DFT results

According to PET-OMAD-S (machine-learned potential), ordered Cd₀.₅Zn₀.₅Se [I-42d, No. 122] has an orientation-averaged phonon thermal conductivity at 300 K of 5.888 W m-1 K-1, a phonon thermal conductivity perpendicular to the c-axis at 300 K of 6.078 W m-1 K-1, a lattice thermal conductivity parallel to c (300 K) of 5.508 W m-1 K-1 and an average lattice thermal conductivity of the isotopically pure crystal at 300 K of 5.999 W m-1 K-1.
According to PET-OMAD-S (machine-learned potential), scheelite-type ScVO₄ has an orientation-averaged phonon thermal conductivity at 300 K of 4.770 W m-1 K-1, a phonon thermal conductivity perpendicular to the c-axis at 300 K of 5.452 W m-1 K-1, a lattice thermal conductivity parallel to c (300 K) of 3.406 W m-1 K-1 and an average lattice thermal conductivity of the isotopically pure crystal at 300 K of 4.772 W m-1 K-1.
At the r²SCAN level, Mg2SeS [P4/mmm] (1 + 1 superlattice) shows an orientation-averaged phonon thermal conductivity at 300 K of 7.362 W m-1 K-1, a phonon thermal conductivity perpendicular to the c-axis at 300 K of 7.716 W m-1 K-1, a lattice thermal conductivity parallel to c (300 K) of 6.655 W m-1 K-1 and an average lattice thermal conductivity of the isotopically pure crystal at 300 K of 7.537 W m-1 K-1.
At the PET-MAD-S 1.6 (machine-learned potential) level, ordered AlAs₀.₂₅Sb₀.₇₅ [P-4m2, No. 115] (ε_[100] = -2%, uniaxial) shows an orientation-averaged phonon thermal conductivity at 300 K of 32.79 W m-1 K-1, a phonon thermal conductivity perpendicular to the c-axis at 300 K of 34.87 W m-1 K-1, a lattice thermal conductivity parallel to c (300 K) of 28.62 W m-1 K-1 and an average lattice thermal conductivity of the isotopically pure crystal at 300 K of 33.47 W m-1 K-1.
At the PET-OMAD-S (machine-learned potential) level, Zn4S3Se [R3m] shows an orientation-averaged phonon thermal conductivity at 300 K of 18.04 W m-1 K-1, a phonon thermal conductivity perpendicular to the c-axis at 300 K of 19.90 W m-1 K-1, a lattice thermal conductivity parallel to c (300 K) of 14.30 W m-1 K-1 and an average lattice thermal conductivity of the isotopically pure crystal at 300 K of 19.02 W m-1 K-1.
At the PET-OMat-S (machine-learned potential) level, L-Mg₂NF (biaxially strained by +1% in the (110) plane) shows an orientation-averaged phonon thermal conductivity at 300 K of 11.85 W m-1 K-1, a phonon thermal conductivity perpendicular to the c-axis at 300 K of 13.22 W m-1 K-1, a lattice thermal conductivity parallel to c (300 K) of 9.102 W m-1 K-1 and an average lattice thermal conductivity of the isotopically pure crystal at 300 K of 12.05 W m-1 K-1.
At the PET-MAD-S 1.6 (machine-learned potential) level, sinoite (Si₂N₂O) (biaxially strained by +1.6% in the (100) plane) shows an orientation-averaged phonon thermal conductivity at 300 K of 74.83 W m-1 K-1 and an average lattice thermal conductivity of the isotopically pure crystal at 300 K of 76.09 W m-1 K-1.
At the PET-OMAD-S+D3(BJ) (machine-learned potential) level, wurtzite BP (ε_[0001] = -1.6%, uniaxial) shows an orientation-averaged phonon thermal conductivity at 300 K of 524.1 W m-1 K-1, a phonon thermal conductivity perpendicular to the c-axis at 300 K of 559.3 W m-1 K-1, a lattice thermal conductivity parallel to c (300 K) of 453.7 W m-1 K-1 and an average lattice thermal conductivity of the isotopically pure crystal at 300 K of 575.7 W m-1 K-1. As measured, unstrained BP (F-43m) has a thermal conductivity of 350 W/(m K) (300 K). As measured, unstrained BP (zincblende, F-43m) has a thermal conductivity of 4.6 W/(cm K).
According to r²SCAN, ordered GaSb₀.₅As₀.₅ [R3m, No. 160] (2/2 SL) has an orientation-averaged phonon thermal conductivity at 300 K of 20.32 W m-1 K-1, a phonon thermal conductivity perpendicular to the c-axis at 300 K of 22.11 W m-1 K-1, a lattice thermal conductivity parallel to c (300 K) of 16.75 W m-1 K-1 and an average lattice thermal conductivity of the isotopically pure crystal at 300 K of 20.77 W m-1 K-1.
According to PET-OMAD-S (machine-learned potential), Y2S2Te [Immm] has an orientation-averaged phonon thermal conductivity at 300 K of 2.926 W m-1 K-1 and an average lattice thermal conductivity of the isotopically pure crystal at 300 K of 2.943 W m-1 K-1.
At the PET-OMAD-S (machine-learned potential) level, Mg3ZnO4 [Pmmm] (-1.2% biaxial strain in the (001) plane) shows an orientation-averaged phonon thermal conductivity at 300 K of 19.30 W m-1 K-1 and an average lattice thermal conductivity of the isotopically pure crystal at 300 K of 20.05 W m-1 K-1.
According to r²SCAN, LiBa₂CuAs₂ [P-6m2, No. 187] (remark: doubtful: two programs disagree under PBEsol) has an orientation-averaged phonon thermal conductivity at 300 K of 1.835 W m-1 K-1, a phonon thermal conductivity perpendicular to the c-axis at 300 K of 1.767 W m-1 K-1, a lattice thermal conductivity parallel to c (300 K) of 1.970 W m-1 K-1 and an average lattice thermal conductivity of the isotopically pure crystal at 300 K of 1.858 W m-1 K-1.
According to PET-OMAD-S (machine-learned potential), Sr₂CaS₃ [P-3m1, No. 164] has an orientation-averaged phonon thermal conductivity at 300 K of 6.283 W m-1 K-1, a phonon thermal conductivity perpendicular to the c-axis at 300 K of 6.594 W m-1 K-1, a lattice thermal conductivity parallel to c (300 K) of 5.660 W m-1 K-1 and an average lattice thermal conductivity of the isotopically pure crystal at 300 K of 6.348 W m-1 K-1.
At the GGA-PBEsol level, Ga₂Al₂PBi₃ [Amm2, No. 38] (remark: doubtful: two programs disagree under PBEsol; metallic, and in good metals electrons carry most of the heat; the lattice part leaves out scattering by electrons, so may be too high) shows an orientation-averaged phonon thermal conductivity at 300 K of 4.642 W m-1 K-1 and an average lattice thermal conductivity of the isotopically pure crystal at 300 K of 4.659 W m-1 K-1.
At the r²SCAN level, Mg₆ZnO₇ [R-3m, No. 166] (under 8 GPa pressure) shows an orientation-averaged phonon thermal conductivity at 300 K of 25.41 W m-1 K-1, a phonon thermal conductivity perpendicular to the c-axis at 300 K of 30.43 W m-1 K-1, a lattice thermal conductivity parallel to c (300 K) of 15.39 W m-1 K-1 and an average lattice thermal conductivity of the isotopically pure crystal at 300 K of 27.72 W m-1 K-1.
According to PET-OMAD-S (machine-learned potential), BeCu₂SiSe₄ [I-42m, No. 121] has an orientation-averaged phonon thermal conductivity at 300 K of 8.734 W m-1 K-1, a phonon thermal conductivity perpendicular to the c-axis at 300 K of 9.489 W m-1 K-1, a lattice thermal conductivity parallel to c (300 K) of 7.224 W m-1 K-1 and an average lattice thermal conductivity of the isotopically pure crystal at 300 K of 8.964 W m-1 K-1.
At the PET-OMAD-S (machine-learned potential) level, BaO [P6₃/mmc, No. 194] (under 2 GPa pressure) shows an orientation-averaged phonon thermal conductivity at 300 K of 5.836 W m-1 K-1, a phonon thermal conductivity perpendicular to the c-axis at 300 K of 5.373 W m-1 K-1, a lattice thermal conductivity parallel to c (300 K) of 6.763 W m-1 K-1 and an average lattice thermal conductivity of the isotopically pure crystal at 300 K of 5.851 W m-1 K-1. Experiment gives BaO (Fm-3m) at ambient pressure a thermal conductivity of 3 W/(m K) (300 K, experimental value quoted from Landolt-Börnstein) and a thermal conductivity of 2.3 W/(m K) (300 K).
According to PET-MAD-S 1.6 (machine-learned potential), rutile ZnF2 [P42/mnm] has an orientation-averaged phonon thermal conductivity at 300 K of 7.276 W m-1 K-1, a phonon thermal conductivity perpendicular to the c-axis at 300 K of 6.483 W m-1 K-1, a lattice thermal conductivity parallel to c (300 K) of 8.861 W m-1 K-1 and an average lattice thermal conductivity of the isotopically pure crystal at 300 K of 7.351 W m-1 K-1.
According to PET-OMat-S (machine-learned potential), Li₂PdO₂ [Immm, No. 71] has an orientation-averaged phonon thermal conductivity at 300 K of 15.92 W m-1 K-1 and an average lattice thermal conductivity of the isotopically pure crystal at 300 K of 16.43 W m-1 K-1.
At the r²SCAN level, zinc blende GaSb (biaxially strained by +1% in the (001) plane) shows an orientation-averaged phonon thermal conductivity at 300 K of 35.65 W m-1 K-1, a phonon thermal conductivity perpendicular to the c-axis at 300 K of 35.67 W m-1 K-1, a lattice thermal conductivity parallel to c (300 K) of 35.60 W m-1 K-1 and an average lattice thermal conductivity of the isotopically pure crystal at 300 K of 36.52 W m-1 K-1. Experimentally, unstrained GaSb (cubic, F-43m) has a thermal conductivity of 0.35 W/(cm K) (298 K). Experimentally, unstrained GaSb (zincblende, F-43m) has a thermal conductivity of 0.32 W/(cm K) (single crystal, 300 K).
At the PET-MAD-S 1.6 (machine-learned potential) level, SiSn [R-3m] (remark: metallic, and in good metals electrons carry most of the heat; the lattice part leaves out scattering by electrons, so may be too high) shows an orientation-averaged phonon thermal conductivity at 300 K of 13.62 W m-1 K-1, a phonon thermal conductivity perpendicular to the c-axis at 300 K of 15.21 W m-1 K-1, a lattice thermal conductivity parallel to c (300 K) of 10.43 W m-1 K-1 and an average lattice thermal conductivity of the isotopically pure crystal at 300 K of 14.11 W m-1 K-1.
At the PET-OMat-S (machine-learned potential) level, MgZrN₂ [R-3m, No. 166] (biaxially strained by -3% in the (0001) plane) shows an orientation-averaged phonon thermal conductivity at 300 K of 21.75 W m-1 K-1, a phonon thermal conductivity perpendicular to the c-axis at 300 K of 25.59 W m-1 K-1, a lattice thermal conductivity parallel to c (300 K) of 14.07 W m-1 K-1 and an average lattice thermal conductivity of the isotopically pure crystal at 300 K of 22.80 W m-1 K-1.
According to r²SCAN, Sr4Br7Cl [P-43m] has an orientation-averaged phonon thermal conductivity at 300 K of 0.986 W m-1 K-1 and an average lattice thermal conductivity of the isotopically pure crystal at 300 K of 0.987 W m-1 K-1.
According to PET-OMAD-S+D3(BJ) (machine-learned potential), AlBAs₂ [P-4m2, No. 115] (biaxially strained by +0.5% in the (001) plane) has an orientation-averaged phonon thermal conductivity at 300 K of 75.99 W m-1 K-1, a phonon thermal conductivity perpendicular to the c-axis at 300 K of 83.67 W m-1 K-1, a lattice thermal conductivity parallel to c (300 K) of 60.61 W m-1 K-1 and an average lattice thermal conductivity of the isotopically pure crystal at 300 K of 76.98 W m-1 K-1.
At the PET-OMat-S (machine-learned potential) level, Al₂O₃ [P6₃/mmc, No. 194] (under 12 GPa pressure) shows an orientation-averaged phonon thermal conductivity at 300 K of 21.66 W m-1 K-1, a phonon thermal conductivity perpendicular to the c-axis at 300 K of 21.49 W m-1 K-1, a lattice thermal conductivity parallel to c (300 K) of 21.99 W m-1 K-1 and an average lattice thermal conductivity of the isotopically pure crystal at 300 K of 21.68 W m-1 K-1. Measurements on Al2O3 (corundum, R-3c) at ambient pressure find a thermal conductivity of 0.3 W/(cm K) (in the basal plane, 298 K). Measurements on Al2O3 (α (sapphire), R-3c) at ambient pressure find a thermal conductivity of 35 W/(m K) (single crystal, along c). Measurements on Al2O3 (α, R-3c) at ambient pressure find a thermal conductivity of 36 W/(m K) (300 K).
At the r²SCAN level, Na₂O [Fm-3m, No. 225] shows an orientation-averaged phonon thermal conductivity at 300 K of 11.10 W m-1 K-1 and an average lattice thermal conductivity of the isotopically pure crystal at 300 K of 11.10 W m-1 K-1.
At the rev-vdW-DF2 level, BSeF [R3m, No. 160] (remark: doubtful: two programs disagree under rev-vdW-DF2) shows an orientation-averaged phonon thermal conductivity at 300 K of 16.02 W m-1 K-1, a phonon thermal conductivity perpendicular to the c-axis at 300 K of 23.23 W m-1 K-1, a lattice thermal conductivity parallel to c (300 K) of 1.589 W m-1 K-1 and an average lattice thermal conductivity of the isotopically pure crystal at 300 K of 16.44 W m-1 K-1.
At the r²SCAN level, alpha-LiAlO₂ [R-3m, No. 166] shows an orientation-averaged phonon thermal conductivity at 300 K of 28.03 W m-1 K-1, a phonon thermal conductivity perpendicular to the c-axis at 300 K of 36.14 W m-1 K-1, a lattice thermal conductivity parallel to c (300 K) of 11.81 W m-1 K-1 and an average lattice thermal conductivity of the isotopically pure crystal at 300 K of 29.44 W m-1 K-1. Experimentally, LiAlO2 (P41212) has a thermal conductivity of 13.5 W/(m K) (300 K, experimental value quoted from Ortiz et al.).
At the PET-OMAD-S (machine-learned potential) level, ordered Zn₀.₂₅Cd₀.₇₅Te [I-42m, No. 121] shows an orientation-averaged phonon thermal conductivity at 300 K of 4.987 W m-1 K-1, a phonon thermal conductivity perpendicular to the c-axis at 300 K of 5.104 W m-1 K-1, a lattice thermal conductivity parallel to c (300 K) of 4.753 W m-1 K-1 and an average lattice thermal conductivity of the isotopically pure crystal at 300 K of 5.059 W m-1 K-1.
According to r²SCAN, Mg₈Te₇O [P3m1, No. 156] has an orientation-averaged phonon thermal conductivity at 300 K of 3.881 W m-1 K-1, a phonon thermal conductivity perpendicular to the c-axis at 300 K of 3.811 W m-1 K-1, a lattice thermal conductivity parallel to c (300 K) of 4.021 W m-1 K-1 and an average lattice thermal conductivity of the isotopically pure crystal at 300 K of 3.976 W m-1 K-1.
At the r²SCAN level, zinc blende AlSb (under 1 GPa pressure) shows an orientation-averaged phonon thermal conductivity at 300 K of 59.56 W m-1 K-1 and an average lattice thermal conductivity of the isotopically pure crystal at 300 K of 61.96 W m-1 K-1. Experiment gives AlSb (zincblende, F-43m) at ambient pressure a thermal conductivity of 56 W/(m K) (300 K).
At the PET-OMat-S (machine-learned potential) level, ordered Al₀.₅Ga₀.₅N [P-4m2, No. 115] (4/4 SL) shows an orientation-averaged phonon thermal conductivity at 300 K of 90.31 W m-1 K-1, a phonon thermal conductivity perpendicular to the c-axis at 300 K of 110.5 W m-1 K-1, a lattice thermal conductivity parallel to c (300 K) of 49.84 W m-1 K-1 and an average lattice thermal conductivity of the isotopically pure crystal at 300 K of 98.50 W m-1 K-1.